[PBEsol] hexagonal FeHI (P63/mmc, no. 194) (remark: not the ground state; without LO-TO splitting): highest phonon wavenumber at q = 0 (without LO–TO splitting) = 1984 cm^-1
[PBEsol] tetragonal Al3SbAs2 (I-4m2, no. 119) (remark: without LO-TO splitting): highest phonon wavenumber at q = 0 (without LO–TO splitting) = 366 cm^-1
[PBE+D3(BJ)] trigonal Hf3S4Se2 (P-3m1, no. 164), +1% equibiaxial strain in (0001) (remark: without LO-TO splitting): highest phonon wavenumber at q = 0 (without LO–TO splitting) = 320 cm^-1
[PET-OMat-S (machine-learned potential)] fluorite-type niobium dihydride (remark: without LO-TO splitting): highest phonon wavenumber at q = 0 (without LO–TO splitting) = 1284 cm^-1
[PET-OMat-S (machine-learned potential)] monoclinic In2Al2GaN5 (C2, no. 5) (remark: without LO-TO splitting): highest phonon wavenumber at q = 0 (without LO–TO splitting) = 684 cm^-1
[r2SCAN] tetragonal ScSbO4 (I-4, no. 82) (remark: without LO-TO splitting): highest phonon wavenumber at q = 0 (without LO–TO splitting) = 916 cm^-1
[rev-vdW-DF2] rock-salt yttrium arsenide (Fm-3m, no. 225) (remark: without LO-TO splitting): highest phonon wavenumber at q = 0 (without LO–TO splitting) = 183 cm^-1
[PBE] CuAu-ordered Ga2AsSb (P-4m2) (remark: without LO-TO splitting): highest phonon wavenumber at q = 0 (without LO–TO splitting) = 228 cm^-1
[MACE-MPA-0 (machine-learned potential)] monoclinic PtPd3SiGe3 (Pm, no. 6) (remark: without LO-TO splitting): highest phonon wavenumber at q = 0 (without LO–TO splitting) = 309 cm^-1
[PBEsol] trigonal copper aluminum ditelluride (CuAlTe2) (P3m1, no. 156), under 2 GPa (remark: without LO-TO splitting): highest phonon wavenumber at q = 0 (without LO–TO splitting) = 365 cm^-1
[PET-OMat-S (machine-learned potential)] BaNdV2O5 (P4/mmm) (remark: without LO-TO splitting): highest phonon wavenumber at q = 0 (without LO–TO splitting) = 533 cm^-1
[PBEsol] cubic LiBaTiNbO6 (F-43m, no. 216) (remark: without LO-TO splitting): highest phonon wavenumber at q = 0 (without LO–TO splitting) = 849 cm^-1
[CHGNet 0.3.0 (machine-learned potential)] rock-salt lanthanum arsenide (Fm-3m, no. 225), -1.2% equibiaxial strain in (001) (remark: without LO-TO splitting): highest phonon wavenumber at q = 0 (without LO–TO splitting) = 87 cm^-1
[r2SCAN] SiGe7 (P-43m), +2% biaxial strain in the (110) plane, other dimensions held (remark: without LO-TO splitting): highest phonon wavenumber at q = 0 (without LO–TO splitting) = 375 cm^-1
[LDA] cubic potassium hexachloroniobate(V) (KNbCl6) (F-43m, no. 216), +0.8% equibiaxial strain in (001) (remark: without LO-TO splitting): highest phonon wavenumber at q = 0 (without LO–TO splitting) = 379 cm^-1
[PET-OMat-S (machine-learned potential)] Al3P3As8 (P-6) (remark: without LO-TO splitting): highest phonon wavenumber at q = 0 (without LO–TO splitting) = 390 cm^-1
[r2SCAN] FeAu3 (Pm-3m) (remark: not the ground state; without LO-TO splitting): highest phonon wavenumber at q = 0 (without LO–TO splitting) = 158 cm^-1
[MACE-MPA-0 (machine-learned potential)] orthorhombic Ca3ZrSn2O9 (Cmmm, no. 65) (remark: without LO-TO splitting): highest phonon wavenumber at q = 0 (without LO–TO splitting) = 801 cm^-1
[PET-MAD-S 1.6 (machine-learned potential)] omega-tantalum (P6/mmm, no. 191) (remark: without LO-TO splitting): highest phonon wavenumber at q = 0 (without LO–TO splitting) = 146 cm^-1
[MACE-MPA-0 (machine-learned potential)] monoclinic IrNi3GeSi3 (Pm, no. 6) (remark: without LO-TO splitting): highest phonon wavenumber at q = 0 (without LO–TO splitting) = 390 cm^-1
[PET-MAD-S 1.6 (machine-learned potential)] fluorite-type cobalt disilicide, +1.6% equibiaxial strain in (001) (remark: without LO-TO splitting): highest phonon wavenumber at q = 0 (without LO–TO splitting) = 334 cm^-1
[PET-MAD-S 1.6+D3(BJ) (machine-learned potential)] cubic potassium telluride (K2Te) (Fm-3m, no. 225) (remark: without LO-TO splitting): highest phonon wavenumber at q = 0 (without LO–TO splitting) = 117 cm^-1
[EAM (force field)] hexagonal FeCo2Ni (P-6m2, no. 187) (remark: without LO-TO splitting): highest phonon wavenumber at q = 0 (without LO–TO splitting) = 308 cm^-1
[r2SCAN] orthorhombic HfZrTi2N4 (Pmmm, no. 47), (010)-plane biaxial strain: +1.6%, cell clamped out of plane (remark: without LO-TO splitting): highest phonon wavenumber at q = 0 (without LO–TO splitting) = 573 cm^-1
[PET-OMat-S (machine-learned potential)] trigonal tellurium (P3121, no. 152) (remark: doubtful: it relaxed to a cell whose proportions differ from the given one's by over 8%; without LO-TO splitting): highest phonon wavenumber at q = 0 (without LO–TO splitting) = 132 cm^-1; vs lab value: highest zone-centre phonon 140 cm⁻¹ (trigonal, 300 K, Raman scattering)
[MACE-MPA-0 (machine-learned potential)] orthorhombic Na2MgGeO4 (Pmm2, no. 25) (remark: without LO-TO splitting): highest phonon wavenumber at q = 0 (without LO–TO splitting) = 589 cm^-1
[r2SCAN] rock-salt germanium carbide (Fm-3m, no. 225), +3% equibiaxial strain in (001) (remark: without LO-TO splitting): highest phonon wavenumber at q = 0 (without LO–TO splitting) = 349 cm^-1
[PET-OMat-S (machine-learned potential)] orthorhombic HfZrN (Cmmm, no. 65), uniaxial strain ε = +2% along [010] (remark: without LO-TO splitting): highest phonon wavenumber at q = 0 (without LO–TO splitting) = 518 cm^-1
[PET-OMat-S (machine-learned potential)] W2MoSi6 (C222), +2% biaxial strain in the (001) plane (remark: without LO-TO splitting): highest phonon wavenumber at q = 0 (without LO–TO splitting) = 416 cm^-1
[PBEsol] trigonal Ga2AlBAs4 (P3m1, no. 156) (remark: without LO-TO splitting): highest phonon wavenumber at q = 0 (without LO–TO splitting) = 589 cm^-1
[PBE] hexagonal cobalt(II) telluride (CoTe) (P63/mmc, no. 194), (0001)-plane biaxial strain: +1.5%, cell clamped out of plane (remark: without LO-TO splitting): highest phonon wavenumber at q = 0 (without LO–TO splitting) = 211 cm^-1
[PET-OMat-S+D3(BJ) (machine-learned potential)] trigonal Cd2ZnSeTe2 (P3m1, no. 156) (remark: without LO-TO splitting): highest phonon wavenumber at q = 0 (without LO–TO splitting) = 211 cm^-1